Within r²SCAN, TaWCo6 [Pmm2] is found to have a net magnetization of 0.45 μ_B/atom.
Ni₂O₆TaY [R3] (on the lattice of ScNi2TaO6) was studied in TASK, where its net magnetization equals 0.00 μ_B/atom.
Within HSE06+D3, C₇H₇NO₂S₄ [P2₁/c] (at 1 GPa) is found to have a unit cell dimension a of 6.116 angstrom, a b of 3.967 angstrom, a cell parameter along the c axis of 39.79 angstrom, a volumetric mass density of 1.826 g/cm³, a mean nearest-neighbour (NN) spacing of 1.255 angstrom and a minimum distance from S to its nearest neighbors of 1.708 angstrom. Measurements on C7H7NO2S4 (P21/c) find a = 6.239, b = 3.993, c = 40.372 Å (100 K, synchrotron powder X-ray diffraction, on the paper's own axes).
Within HSE06, AsLiRb₅Sb [R3m] is found to have an effective mass of electrons of 0.16 m_e.
Within r²SCAN, LuCu5 [F-43m] is found to have a volume per atom of 13.7 Å^3/atom.
spinel CdIn2O4 [Fd-3m] (at 12 GPa) was studied in HSE06, where its volume per atom equals 13.0 Å^3/atom. Experiment gives CdIn2O4 (Fd-3m) at ambient pressure a volume of 13.75 Å³/atom (diffraction).
Within RS-DDH, O₈PtTe₂ [C2/m] is found to have a computed bandgap of 3.11 eV.
Within PBEsol, BiISr₂ [R3̄m] (remark: without LO-TO splitting) is found to have an ω_max(Γ) of 131 1/cm.
Al4SSe5 [C2/m] was studied in HSE06 (remark: doubtful: it includes the strain energy of another functional's geometry), where its E_f equals -0.86 eV/atom.
VMo3S7Se [Cm] (-2% uniaxial strain along [001]) was studied in rVV10, where its DOS within ~0.4 eV of EF equals 0.348 states/eV per atom, its energy relative to the unstrained structure equals 4.237 meV/atom and its σ (uniaxial, tension positive) equals -3.665 GPa.
Within PBEsol, TiCo6Ge5 [Cmmm] (remark: without LO-TO splitting) is found to have an ω_max(Γ) of 274 1/cm.
F₆PdTa [Fm3̄m] (at 6 GPa) was studied in r²SCAN (remark: doubtful: the average over energy may be far from the value at the Fermi level itself, and can even change the other way), where its DOS within ~0.2 eV of EF equals 0.934 states/eV per atom.
K₄NiO₄ [C2/m] (spins alternating (001) planes) was studied in r²SCAN, where its largest single-site spin moment (m_max) equals 0.966 Bohr magnetons and its E − E(FM start) equals 0.40 meV per Ni atom.
Within PET-OMat-S (machine-learned potential), AuCeGe [P6₃mc] (-1.6% biaxial strain in the (11-20) plane) is found to have a volume per atom of 22.5 Å^3/atom. When unstrained AuCeGe (P63mc) is measured, the volume is 22.79 Å³/atom (diffraction).
Pb2KCuS2F2 [P-4m2] (on the lattice of Pb2AgCuS2F2) was studied in HSE06, where its effective mass of electrons equals 0.37 m_e.
Within PBEsol, HfN₄VZr₂ [Cm] (-0.75% uniaxial strain along [100]) is found to have a unit cell dimension a of 5.417 angstrom, a b of 3.160 angstrom, a cell parameter along the c axis of 10.32 angstrom, a volumetric mass density of 8.929 g/cm³, a mean nearest-neighbour (NN) spacing of 2.191 angstrom and a minimum distance from N to its nearest neighbors of 2.117 angstrom.
Al₃Ga₅SSe₇ [P3m1] (at 1 GPa) was studied in r2SCAN+D3(BJ), where its volume per atom equals 23.5 Å^3/atom.
aluminum titanate [Pnnm] (at 5 GPa) was studied in PBEsol, where its effective mass of electrons equals 1.97 m_e.
AuIrMo [P2₁/m] was studied in vdW-DF-C09, where its volume per atom equals 15.3 Å^3/atom.
Within SCAN+rVV10, ClFeKO₆ [P312] (at 5 GPa) is found to have a largest single-site spin moment (m_max) of 1.620 Bohr magnetons.
Within PBEsol, C₃LuNY₇ [R3m] (at 1.5 GPa) is found to have a volume per atom of 21.0 Å^3/atom.
Within PBEsol, ScHf2NbO8 [I-4m2] is found to have an effective mass of electrons of 1.13 m_e.
Within BLYP, Mo₆Ta₅W [Immm] is found to have a computed bandgap of 0.00 eV.
SbCl5 [P21/c] was studied in HSE06+D3(BJ), where its effective mass of electrons equals 1.06 m_e.
Within PBEsol, AlNaSe₄Si [I4̄] is found to have an effective mass of electrons of 0.30 m_e.
Within PET-MAD-S 1.6+D3(BJ) (machine-learned potential), C₃Ga₅N [P6₃mc] (remark: without LO-TO splitting) is found to have an ω_max(Γ) of 724 1/cm.
Au3Ag4 [Immm] was studied in TM (remark: doubtful: it includes the strain energy of another functional's geometry), where its E_f equals -0.05 eV/atom.
Pd₆Pt [C2/m] (on the lattice of Rh6Pt) was studied in GFN1-xTB (tight binding), where its B0 equals 222 GPa.
Within r²SCAN, BaClSe [C2/m] (on the lattice of BaSCl) is found to have a mean nearest-neighbour (NN) spacing of 2.831 angstrom and an average distance from the Se site to its first coordination shell of 2.399 angstrom.
tetragonal silicon disulfide [I4̄2d] (at 6 GPa) was studied in PBEsol, where its volume per atom equals 18.4 Å^3/atom. Measurements on SiS2 (I-42d) at ambient pressure find a volume of 21.34 Å³/atom (diffraction).
copper(I) dicyanamide [Pnma] (at 4 GPa) was studied in PBEsol (remark: doubtful), where its direction-averaged hole mass mh (harmonic mean) equals 5.221 m_e.
Within PET-OMAD-S (machine-learned potential), BaCa3Mg4Bi4H4 [I4mm] is found to have a C44 of 24.38 GPa, a Voigt-Reuss-Hill Poisson ratio ν_VRH of 0.253, a polycrystalline longitudinal sound velocity of 3.427 km s⁻¹, a polycrystalline shear wave velocity of 1.972 km s⁻¹ and a Debye temperature derived from elastic moduli of 231.2 K.